How well do first-principles methods describe beta-Zr2O(PO4)2?

Lattice thermal conductivity at 300 K: calculated: DFT-r2SCAN 5.5 W/(m K) | lab: 4.01 W/(m K) (thermal conductivity, β, ceramic, 298 K, about 96% dense)
Volume: calculated: r²SCAN+rVV10 13.22 Å³/atom; DFT-r2SCAN 13.3 Å³/atom | lab: 13.06 Å³/atom (diffraction)